We ran PBEsol on Br incorporated on the C sublattice (5-fold site) in rhombohedral Al$_4$C$_3$ (R$\bar{3}$m, no. 166) (1 of 27 replaced) and found that its calculated largest spacing between adjacent energy levels near the Fermi level is 1.409 eV and its calculated energy gap between occupied and unoccupied states is 0.000 eV. Measurements on undoped Al4C3 (R-3m) find a band gap of 3.0 eV (approximate value).
We ran r2SCAN0 on a neutral O interstitial in HgZnSe$_2$ (P$\bar{4}$m2, no. 115) (supercell of 32 atoms) and found that its calculated largest spacing between adjacent energy levels near the Fermi level is 1.783 eV and its calculated energy gap between occupied and unoccupied states is 1.783 eV.
When Nb incorporated on the W sublattice in Sr$_2$CaWN$_4$ (Pmn2$_1$, no. 31) (1 of 4 replaced) is calculated with HSE06, the calculated largest spacing between adjacent energy levels near the Fermi level is 2.139 eV, the calculated energy gap between occupied and unoccupied states is 0.946 eV, the net spin magnetisation per cell is 1 Bohr magnetons and the max. atomic spin moment m$_s$ is 0.560 Bohr magnetons.
When Ca substituting for Ba (10-fold site) in BaS3 (P21212) (1 in 8) is calculated with DD-RSH-CAM, the calculated largest spacing between adjacent energy levels near the Fermi level is 2.499 eV and the calculated energy gap between occupied and unoccupied states is 2.499 eV. As measured, BaS3 (P-421m) has a band gap of 2.51 eV (nanostructure, diffuse reflectance).
We ran SCAN+rVV10 on Ga incorporated on the Sn sublattice in MgAg$_2$SnTe$_4$ (I$\bar{4}$, no. 82) (1 of 5 replaced) and found that its calculated largest spacing between adjacent energy levels near the Fermi level is 0.472 eV and its calculated energy gap between occupied and unoccupied states is 0.000 eV.
We ran HSE06 on I incorporated on the Se sublattice in chalcopyrite AgGaSe$_2$ (1 of 16 replaced) and found that its calculated largest spacing between adjacent energy levels near the Fermi level is 1.251 eV and its calculated energy gap between occupied and unoccupied states is 0.000 eV. When undoped AgGaSe2 (I-42d) is measured, the band gap is 1.83 eV.
We ran r2SCAN on Cd substituting for Cu (site 1 of 2) in kesterite Cu2ZnGeS4 (I-4) (1 in 8) and found that its calculated largest spacing between adjacent energy levels near the Fermi level is 0.727 eV and its calculated energy gap between occupied and unoccupied states is 0.000 eV. In the lab, undoped Cu2ZnGeS4 (I-4) shows a band gap of 2.25 eV (single crystal, spectroscopic ellipsometry at room temperature).
We ran HSE06 on S incorporated on the P sublattice (next to 1 Al and 3 Ga) in Ga$_7$AlN$_6$P$_2$ (Cm, no. 8) (1 of 4 replaced) and found that its calculated largest spacing between adjacent energy levels near the Fermi level is 0.328 eV and its calculated energy gap between occupied and unoccupied states is 0.000 eV.
When S incorporated on the O sublattice in Sr$_3$CaIrO$_6$ (R$\bar{3}$c, no. 167) (1 of 24 replaced) is calculated with HSE06, the calculated largest spacing between adjacent energy levels near the Fermi level is 2.014 eV, the calculated energy gap between occupied and unoccupied states is 1.287 eV, the net spin magnetisation per cell is 4 Bohr magnetons and the max. atomic spin moment m$_s$ is 0.592 Bohr magnetons.
When a neutral Se vacancy (site 2 of 6) in Ga$_8$TeSe$_6$S (P3m1, no. 156) (supercell of 48 atoms) is calculated with HISS, the calculated largest spacing between adjacent energy levels near the Fermi level is 0.844 eV and the calculated energy gap between occupied and unoccupied states is 0.844 eV.
We ran PBEsol0 on a neutral Cd vacancy in CdO (Pm-3n) (24-atom cell) and found that its calculated largest spacing between adjacent energy levels near the Fermi level is 1.135 eV, its calculated energy gap between occupied and unoccupied states is 0.000 eV, its net spin magnetisation per cell is 2 Bohr magnetons and its max. atomic spin moment m$_s$ is 0.354 Bohr magnetons. Measurements on undoped CdO (rock-salt, Fm-3m) find a band gap of 0.8 eV (298 K, indirect).
We ran r2SCAN+SOC on Ga$_3$Al$_4$P$_7$ (Imm2, no. 44) and found that its calculated largest spacing between adjacent energy levels near the Fermi level is 1.787 eV and its calculated energy gap between occupied and unoccupied states is 1.787 eV.
We ran r2SCAN-L on a neutral O vacancy (site 3 of 4) in MgNiP$_2$O$_7$ (C2, no. 5) (supercell of 33 atoms) and found that its calculated largest spacing between adjacent energy levels near the Fermi level is 2.258 eV and its calculated energy gap between occupied and unoccupied states is 1.507 eV.
We ran HISS on a neutral O interstitial in HfTi$_2$SnS$_8$ (P3m1, no. 156) (supercell of 36 atoms) (remark: doubtful: the cells may differ in a second way, such as a distortion that only some of them made, so their differences needn't come from the stated change) and found that its calculated largest spacing between adjacent energy levels near the Fermi level is 1.808 eV and its calculated energy gap between occupied and unoccupied states is 1.808 eV.
We ran HSE12s on Zn incorporated on the Al sublattice (site 3 of 3) in Sc$_2$InAl$_3$N$_6$ (Pmm2, no. 25) (1 of 12 replaced) and found that its calculated largest spacing between adjacent energy levels near the Fermi level is 1.689 eV, its calculated energy gap between occupied and unoccupied states is 0.368 eV, its net spin magnetisation per cell is 1 Bohr magnetons and its max. atomic spin moment m$_s$ is 0.212 Bohr magnetons.
We ran vdW-DF2 on Hf incorporated on the Ti sublattice (site 2 of 2) in Th2S3-type Ti$_2$O$_3$ (12.5% Hf doping) and found that its calculated largest spacing between adjacent energy levels near the Fermi level is 1.327 eV. In the lab, undoped Ti2O3 (R-3c) shows a band gap of 0.1 eV.